DFT results

With DFT (r2SCAN), we obtain for rock-salt YAs in Fm-3m (-4.5% biaxial strain in the (001) plane) a phonon-limited basal-plane resistivity at room temperature of 20.17 μΩ-cm, a ρ_ph(300 K) along c of 29.74 μΩ-cm, a total EPC strength λ of 0.100 and an electron mean free path at room temperature of 33.34 nm.
Calculations on C15 HfW2 in Fd-3m (+0.5% uniaxial strain along [111]) with DFT (PBEsol) yield a phonon-limited basal-plane resistivity at room temperature of 11.04 μΩ-cm, a ρ_ph(300 K) along c of 11.10 μΩ-cm, a total EPC strength λ of 0.211 and an electron mean free path at room temperature of 15.16 nm.
Calculations on rock-salt TiN in Fm-3m (+2.4% uniaxial strain along [111]) with DFT (r2SCAN) yield a phonon-limited basal-plane resistivity at room temperature of 17.81 μΩ-cm, a ρ_ph(300 K) along c of 18.93 μΩ-cm, a total EPC strength λ of 0.790 and an electron mean free path at room temperature of 3.479 nm. Experimentally, unstrained TiN (Fm-3m) has a resistivity of 21.7 μΩ cm (bulk). Experimentally, unstrained TiN (face-centred cubic, Fm-3m) has a resistivity of 25 μΩ cm (298 K).
Calculations on AlB2-type lutetium diboride in P6/mmm with DFT (PBEsol) yield a phonon-limited basal-plane resistivity at room temperature of 9.160 μΩ-cm, a ρ_ph(300 K) along c of 10.34 μΩ-cm, a total EPC strength λ of 0.355 and an electron mean free path at room temperature of 11.77 nm.
Calculations on fcc titanium (+0.8% (111) biaxial strain) with DFT (r2SCAN) yield a phonon-limited basal-plane resistivity at room temperature of 41.48 μΩ-cm, a ρ_ph(300 K) along c of 41.61 μΩ-cm, a total EPC strength λ of 1.163 and an electron mean free path at room temperature of 1.662 nm. As measured, unstrained Ti (P63/mmc) has a resistivity of 45.35 μΩ cm (single crystal, in the basal plane, 273 K) and an electron–phonon coupling constant of 0.38 (empirical, from tunnelling, Tc and specific heat). As measured, unstrained Ti (hexagonal, P63/mmc) has a resistivity of 48 μΩ cm (single crystal, along c, 298 K).
Calculations on hexagonal tungsten carbide (uniaxial strain ∥ [0001]: +2.4%) with DFT (r2SCAN) yield a phonon-limited basal-plane resistivity at room temperature of 16.20 μΩ-cm, a ρ_ph(300 K) along c of 9.745 μΩ-cm, a total EPC strength λ of 0.131 and an electron mean free path at room temperature of 27.49 nm. As measured, unstrained WC (WC type, P-6m2) has a resistivity of 19.2 μΩ cm. As measured, unstrained WC (δ-WC, hexagonal, P-6m2) has a resistivity of 20 μΩ cm.
With DFT (PBEsol), we obtain for bcc tantalum metal (-0.75% (001) biaxial strain) a phonon-limited basal-plane resistivity at room temperature of 12.10 μΩ-cm, a ρ_ph(300 K) along c of 12.52 μΩ-cm, a total EPC strength λ of 0.935 and an electron mean free path at room temperature of 3.749 nm. As measured, unstrained Ta (Im-3m) has a resistivity of 12.2 μΩ cm (single crystal, 273 K, dc potential probes), a resistivity of 12.4 μΩ cm (bulk) and an electron–phonon coupling constant of 0.73 (tunnelling).
Calculations on beryllium (Be) in P6₃/mmc (+2.4% axial strain along [0001] at fixed cross-section) with DFT (r2SCAN) (remark: doubtful) yield a phonon-limited basal-plane resistivity at room temperature of 3.128 μΩ-cm and a total EPC strength λ of 0.161. As measured, unstrained Be (P63/mmc) has an electron–phonon coupling constant of 0.23 (by McMillan's formula, from measured Tc with mu* = 0.13). As measured, unstrained Be (hexagonal, P63/mmc) has a resistivity of 3.12 μΩ cm (single crystal, in the basal plane, 273 K).